Formula & Symmetry & Case & Method & Remark & Result & expt. \\
\hline
3R-MoSe₂ & - & - & DFT-LDA & - & hole effective mass mh* harmonically averaged over directions 0.876 mₑ & MoSe2 (P63/mmc): hole mass = 0.6 m_e (monolayer, 80 K, micro-ARPES) \\
MgZnSnO4 & Pmc21 & - & PBE+D3(BJ) & - & electron band mass 0.25 mₑ & - \\
Sr₂NbPbO₆ & No. 123 & - & DFT (PBEsol) & - & lattice parameter a 4.163 Å; cell parameter along the c axis 8.410 Å; calculated density 6.509 g/cc; average nearest-neighbor distance ⟨dNN⟩ 2.206 Å; average distance between Pb and its 6 nearest neighbours 2.150 Å & - \\
TaNbN₂ & No. 187 & (112̄0) surface plane, 7.4 Å film & DFT (PBEsol) & - & electronic density of states near the Fermi level (within about 0.2 eV) 0.464 states/eV per atom & - \\
CoSbS & No. 198 & Cl atom occupying a S lattice site (ClS), 1 in 16 & optB88-vdW & doubtful: it includes the strain energy of another functional's geometry & substitutional energy 0.78 eV & - \\
WMo & - & thin film exposing the (001) face, about 13 Å thick ({110} on the underlying cubic axes), with Re for the outermost Mo & DFT (PBEsol) & - & average nearest-neighbor distance ⟨dNN⟩ 2.665 Å; separation of the outermost nuclei along the surface normal 11.02 Å; shortest interatomic distance between a substituted site and the remainder of the film 2.611 Å & - \\
In₂Ga₄SeS₅ & - & nanosheet & DFT (PBE) & - & calculated widest gap in the density of states around EF 1.656 eV; calculated electronic gap between occupied and empty levels 1.656 eV & - \\
BeGeAs2 & R3m & - & DFT-LDA & without LO-TO splitting & highest Γ-point phonon frequency 537 cm⁻¹ & - \\